First-principles data

* trigonal calcium cadmium zinc sulfide CaCdZnS3 (space group #156), biaxially strained by -2% in the (0001) plane: PET-OMat-S (machine-learned potential) volume per atom 25.1 Å³ per atom
* monoclinic ordered LiGa0.5Al0.5O2 (space group #12): PBEsol volume per atom 8.6 Å³ per atom
* rhombohedral magnesium tin antimonide MgSnSb2 (space group #160): PBEsol volume per atom 34.1 Å³ per atom
* FeB-type YPt (space group #62), -1.2% uniaxial strain parallel to [001]: PET-MAD-S 1.6 (machine-learned potential) volume per atom 22.0 Å³ per atom
* Co3Au3Sn2 (space group R3m): LAK (remark: doubtful) volume per atom 19.1 Å³ per atom
* TiPt7Si5Ge3 (space group Pm), +0.75% uniaxial strain along [100]: PBEsol volume per atom 15.5 Å³ per atom
* Ba2Sc2NiO6 (space group I4mm): PBE+U volume per atom 15.8 Å³ per atom
* orthorhombic SrMgHfZrO6 (space group #25), P = 8 GPa: PBEsol volume per atom 13.3 Å³ per atom
* monoclinic platinum cobalt nickel silicide Pt2CoNiSi4 (space group #6): MACE-MPA-0 (machine-learned potential) volume per atom 13.6 Å³ per atom
* tetragonal barium manganese antimonide BaMnSb2 (space group #139), biaxially strained by -0.5% in the (001) plane: PET-OMat-S (machine-learned potential) volume per atom 30.4 Å³ per atom [observed: unstrained BaMnSb2 (I4/mmm): volume = 31.22 Å³/atom (diffraction)]
* tetragonal GeGa2S4 (space group #119): PBEsol volume per atom 18.2 Å³ per atom
* Sn2GeSi (space group C2/m): r2SCAN volume per atom 27.9 Å³ per atom
* InGa5Al2N8 (space group I-4m2): GFN1-xTB (tight binding) volume per atom 13.2 Å³ per atom
* hexagonal sodium carbide NaC12 (space group #191): LDA volume per atom 9.2 Å³ per atom
* cubic TaZn2 intermetallic (space group #227): WC volume per atom 14.3 Å³ per atom
* indium antimonide: PBEsol volume per atom 34.7 Å³ per atom [observed: volume = 34.12 Å³/atom (diffraction)]